With HISS+SOC, we obtain for a (110) slab of cubic LiZrRhSn (space group F-43m, No. 216) (4.5 Å film) a computed min. direct gap of 0.722 eV. With HSEsol, we obtain for a sheet of LaHBr2 (space group P63/mmc) (2 layers) a computed min. direct gap of 5.014 eV. With DFT-HSE06, we obtain for a (110) slab of cubic TiRhAs (space group F-43m, No. 216) (6.2 Å film) a computed min. direct gap of 0.293 eV. Calculations on a sheet of InSbS2Se (space group P21/m) (2 layers) with HSEsol yield a computed min. direct gap of 2.097 eV. Calculations on a sheet of orthorhombic ordered Sb2S1.5Se1.5 (space group Pmc21, No. 26) (2 layers) with HSE06@PBE yield a computed min. direct gap of 1.624 eV. Measurements on Sb2S1.5Se1.5 (alloy, Pnma) find a band gap of 1.33 eV (nanostructure, optical absorption). Calculations on a (110) slab of monoclinic Ca2Ni3O8 (space group C2/m, No. 12) (15.0 Å film) with HSEsol yield a computed min. direct gap of 2.035 eV. With DFT-HSE06, we obtain for a (100) slab of tetragonal ordered AlP0.8Sb0.2 (space group I-4, No. 82) (8.8 Å film) a computed min. direct gap of 1.083 eV. With DFT-HSE06, we obtain for the (100) surface of γ-TeO2 (space group P212121) (10.7 Å film) a computed min. direct gap of 4.059 eV. Measurements on bulk TeO2 (alpha-TeO2 (paratellurite), P41212) find a smallest direct gap of 3.79 eV (powder, diffuse reflectance spectroscopy). With DFT-HSE06, we obtain for a (11-20) slab of rhombohedral LaOH (space group R-3m, No. 166) (10.0 Å film) a computed min. direct gap of 3.769 eV. Calculations on a sheet of monoclinic TeSe2 (space group C2, No. 5) (5 layers) with GW (G0W0@r2SCAN) yield a computed min. direct gap of 1.984 eV. Calculations on rhombohedral ZnHfN2 (space group R-3m, No. 166) with DFT-PBEsol yield a computed min. direct gap of 2.053 eV. With DFT-r2SCAN, we obtain for monoclinic Hg2ZnTe3 (space group Cc, No. 9) a computed min. direct gap of 0.171 eV.